Q: What does DFT-PBEsol give for Co3Fe2Mn (#10) (remark: doubtful: the cells may be in different spin or electronic states, so their differences needn't come from the stated change; without LO-TO splitting)?
A: The top optical phonon is 299 cm⁻¹.

Q: What does M06-SX give for AlInSc2N4 (#99)?
A: The calculated smallest direct gap is 1.807 eV.

Q: What does DFT-HSE06 give for CoNi7 (Fm-3m) (remark: doubtful)?
A: The volume is 11 Å³ per atom.

Task: estimate the DFT-PBEsol result for CuIn2Pt3 (#164).
Answer: density of states within about 0.2 eV of the Fermi level 0.430 states/eV per atom, Drude plasma energy (mean over directions) 5.530 eV, Drude plasma energy (in the basal plane) 5.419 eV, Drude plasma energy (along c) 5.745 eV, resistivity times mean free path, ρλ (mean over directions) 12.06 10⁻¹⁶ Ω m² and resistivity times mean free path, ρλ (in the basal plane) 11.60 10⁻¹⁶ Ω m²

Task: estimate the DFT-r2SCAN result for PdFe4Hf (#216) (applied [110]–[001] shear of +2.25%).
Answer: density of states within about 0.2 eV of the Fermi level 0.731 states/eV per atom, spin polarisation near the Fermi level -66.57 %, largest spin moment on one atom 2.655 μB, energy relative to the unstrained cell 1.960 meV/atom and shear stress 2.079 GPa

Q: What does r2SCAN+D4 give for AgNO3 (#167) (applied [0001]–[11-20] shear of +3%)?
A: The calculated band gap is 2.0 eV.

Q: What does DFT-HSE06 give for La2C2P4ClF (#6)?
A: The calculated smallest direct gap is 0.911 eV and the hole mass (harmonic mean over directions) is 0.293 m_e.

In experiments on CdTe (F-43m), the electron mass is 0.093 m_e (conduction band edge).
Q: What does DFT (LDA) give for zinc-blende CdTe (F-43m)?
A: The mean electron mass is 0.05 electron masses.

Q: What does DFT (LDA) give for PtCo4Sc5 (#123)?
A: The density of states within about 0.2 eV of the Fermi level is 0.616 states/eV per atom, the spin polarisation near the Fermi level is 18.09 % and the largest spin moment on one atom is 0.448 μB.

Q: What does DFT-r2SCAN give for Ga2Na2S3Se (#160) (remark: doubtful: it includes the strain energy of another functional's geometry)?
A: The energy of formation is -0.3 eV per atom.

Task: estimate the r2SCAN+D3(BJ) result for BaS2O6 (#146).
Answer: energy of formation -1.9 eV per atom

Task: estimate the DFT-r2SCAN result for rock-salt TaC (#225) (biaxially strained by -1.5% in the (110) plane) (remark: without LO-TO splitting).
Answer: top optical phonon 591 cm⁻¹

Q: What does DFT-PBEsol give for HgAgPS4 (#7)?
A: The volume is 21 Å³ per atom.

Task: estimate the PET-OMAD-S (machine-learned potential) result for Al4RuFe (#65).
Answer: volume 13 Å³ per atom

Experiment gives Mo2ZrO8 (C2/c) a volume of 13.00 Å³/atom (diffraction).
Task: estimate the HSE06+D3(BJ) result for Mo2ZrO8 (#12).
Answer: volume 15 Å³ per atom

Task: estimate the DFT-HSE06 result for AuGeAs2 (#12) (biaxially strained by -0.75% in the (010) plane).
Answer: lowest optical phonon at the zone centre (negative if imaginary) 11.16 cm⁻¹

Q: What does DFT-HSE06 give for CuLaBaS2Se (#63)?
A: The volume is 27 Å³ per atom.

Q: What does DFT-PBEsol give for GeC (#40)?
A: The density of states within about 0.4 eV of the Fermi level is 0.252 states/eV per atom and the highest zone-centre vibration of the computed cell is 1369 cm⁻¹.

Q: What does PET-MAD-S 1.6 (machine-learned potential) give for HgPbTeSe (#8)?
A: The lowest optical phonon at the zone centre (negative if imaginary) is 16.56 cm⁻¹.

Q: What does DFT-PBEsol give for Al2AgLiSe4 (#121) (applied [110]–[001] shear of +5.4%) (remark: without LO-TO splitting)?
A: The top optical phonon is 406 cm⁻¹.

Task: estimate the DFT-r2SCAN result for SnCsTeS2 (#1).
Answer: lowest optical phonon at the zone centre (negative if imaginary) 35.65 cm⁻¹, mean electronic relative permittivity 5.065 and long-wavelength refractive index (mean over directions) 2.251

Task: estimate the DFT-PBEsol result for Pd5Ni (P4/mmm).
Answer: volume 14 Å³ per atom

Task: estimate the DFT-r2SCAN result for perovskite AlTi3C (remark: without LO-TO splitting).
Answer: top optical phonon 694 cm⁻¹

Task: estimate the r2SCAN+SOC result for ordered Sn0.25Si0.25Ge0.5 (#156) (P = 1.5 GPa).
Answer: calculated band gap 0.0 eV

Task: estimate the vdW-DF3-opt2 result for H5NBr2 (#44) (P = 6 GPa).
Answer: lowest optical phonon at the zone centre (negative if imaginary) 100.2 cm⁻¹

Q: What does DFT-PBEsol give for In8P7As (P3m1)?
A: The hole mass (harmonic mean over directions) is 0.137 m_e, the shear modulus (Hill average) is 30.97 GPa, the Young's modulus (Hill average) is 80.21 GPa, the elastic constant C11 is 110.0 GPa and the elastic constant C12 is 47.80 GPa.

Q: What does PET-MAD-S 1.6 (machine-learned potential) give for ZnRu2Y2 (#71) (applied [010]–[100] shear of +3.6%)?
A: The lowest optical phonon at the zone centre (negative if imaginary) is 85.79 cm⁻¹.

As measured, ZnTe (P63mc) has a band gap of 2.3 eV (nanostructure, micro-photoluminescence of single nanowires at room temperature).
Task: estimate the AM05 result for wurtzite ZnTe (#186) (applied [11-20]–[0001] shear of +1.2%).
Answer: calculated band gap 1.3 eV

Q: What does PET-MAD-S 1.6 (machine-learned potential) give for InLuSe2 (#160) ((0001) plane strained biaxially by +1%, remaining dimensions unchanged) (remark: without LO-TO splitting)?
A: The top optical phonon is 164 cm⁻¹.

In the lab, unstrained Ti2N (P42/mnm) shows a volume of 12.37 Å³/atom (diffraction).
Q: What does GFN1-xTB (tight binding) give for epsilon-Ti2N (#136) (uniaxial strain ∥ [110]: +0.75%)?
A: The volume is 12 Å³ per atom.

Q: What does DFT (LDA) give for Al3Fe2 (#164)?
A: The net moment is 0.0 μB per atom.

Q: What does G0W0+BSE give for Ca3S2Se (#71)?
A: The binding energy of the lowest direct exciton is 0.377 eV, the energy of the lowest bright exciton is 4.277 eV and the refractive index at 589 nm with excitons is 2.234.